Calculated properties

* lunar caustic in R3c: r²SCAN volume 12.6 Å³/atom; vs expt.: AgNO3 (Pbca): volume = 12.97 Å³/atom (diffraction)
* scandium oxyiodide in P4/nmm: r²SCAN+rVV10 formation energy -2.80 eV/atom
* BaRhCd2F in I4/mmm: r²SCAN formation energy -1.32 eV/atom
* Ag5BrF4 in R-3m: r²SCAN+rVV10 width of the hyperbolic range of photon energy 0.00 eV, chroma C* 0.00, lightness L* 49, redness a* 0.00, yellowness b* 0.00, share of sunlight that a flat surface absorbs 83 %
* ordered SnSe0.5S0.5 in Pmc2_1: HSE06 with spin-orbit coupling excess of the least direct gap over the band gap by HSE06 with spin-orbit coupling 0.32 eV, narrowing of HSE06's band gap by spin-orbit coupling 0.04 eV
* Ac2Br3ClF2 in P3m1: r²SCAN+rVV10 formation energy -3.21 eV/atom
* AgLuS2 in P3m1: HSE calculated band gap 3.15 eV
* Au2InAl2 in I4/mmm: r²SCAN density 9.60 g/cm³, energy above competing phases 143 meV/atom, cohesive energy 3.54 eV/atom, states at Fermi level 0.40 per eV per atom
* TlTa2Te4 in R-3m: r²SCAN+rVV10 spin polarisation of the current, negative for the minority spin 0.0 %, root-mean-square Fermi velocity 3.55 10⁵ m/s, lowest plasma frequency of any direction 1.19 eV, resistivity times mean free path 28.8 10⁻¹⁶ Ω m², resistivity times mean free path, along the best axis 20.7 10⁻¹⁶ Ω m², resistivity times mean free path, along the worst axis 130.8 10⁻¹⁶ Ω m²
* ordered WOBr0.5Cl1.5 in Cm: r²SCAN+rVV10 width of the clear window above the lowest plasmon 0.60 eV, width of the hyperbolic range of photon energy 2.23 eV, chroma C* 32, lightness L* 66, redness a* -7, yellowness b* 32
* Sc3P in Pnma: a learned potential, Reuss's bound at 300 K, on a structure that the potential relaxed and DFT didn't Reuss bulk modulus at 300 K by a learned potential 76.5 GPa
* RbCa2InCl6 in P21/m: HSE06+D3 calculated band gap 4.78 eV
* NaGaSeS in Fmmm: r²SCAN+rVV10 formation energy -1.04 eV/atom
* Y3Sb5O12 in I-43m: the Bethe-Salpeter equation (on r²SCAN's bands) binding energy of the lowest singlet exciton by the Bethe-Salpeter equation 0.619 eV, height of the first bright exciton above the lowest singlet 0.000 meV, separation of the lowest singlet from the first that isn't dark 0.000 meV, total oscillator strength of the first bright exciton 5.04 per nm³, best-polarised oscillator strength of the first bright exciton 5.0 per nm³, height of the lowest singlet exciton above the lowest triplet 184.5 meV
* L21 ScCo2Sn: r²SCAN density 7.78 g/cm³, energy above competing phases -17 meV/atom, cohesive energy 4.55 eV/atom, states at Fermi level 0.26 per eV per atom
* L-Mg2NF: HSE calculated band gap 3.60 eV
* Na5SbS4Cl2 in Amm2: r²SCAN+rVV10 density 2.40 g/cm³, energy above competing phases 33 meV/atom, cohesive energy 3.26 eV/atom
* potassium tetrathioantimonate in R3c: r²SCAN formation energy -1.07 eV/atom
* NaAgO in I4/mmm: r²SCAN electronic permittivity by r2SCAN 4.34
* K5CuSb2 in P6_3/mmc: r²SCAN+rVV10 with independent particles and HSE06's gap electronic permittivity by independent particles 6.02, spread of the onset of absorption between polarisations 0.08 eV, absorption coefficient at 589 nm 6.13 per μm
* rocksalt magnesium monosulfide: r²SCAN+rVV10 mean electron effective mass 0.36 m_e
* SrAu3Ge in P4mm: r²SCAN with spin-orbit coupling mean spin splitting at the Fermi level in r2SCAN 164 meV
* Na3Y(BO3)2 in Pnma: r²SCAN volume 12.1 Å³/atom; vs expt.: Na3Y(BO3)2 (P21/c): volume = 12.17 Å³/atom (diffraction)
* PdSeS in P-3m1: r²SCAN+rVV10 net magnetic moment 0.00 μB/atom
* lead magnoniobate in Cmmm: r²SCAN formation energy -2.28 eV/atom
* BeBrCl in Cmmm: r²SCAN+rVV10 density 3.01 g/cm³, energy above competing phases 48 meV/atom, cohesive energy 3.60 eV/atom
* ordered NaAsSe0.5S1.5 in P1: r²SCAN volume 24.7 Å³/atom
* åkermanite-type Sr2FeSi2O7: r²SCAN volume 14.1 Å³/atom
* Rh2IrZnAl2 in P-3m1: phonons alone in PBEsol, at 300 K mean free path of electrons at 300 K 55.1 nm
* ZnBe2I4Br2 in I-42d: G0W0 with spin-orbit coupling calculated band gap 5.46 eV
* Zr3O3N2 in Cmcm: r²SCAN calculated Kane energy of the transition across the least direct gap 1.68 eV
* ScRhPdPb in I-4m2: GGA-PBEsol formation energy -0.60 eV/atom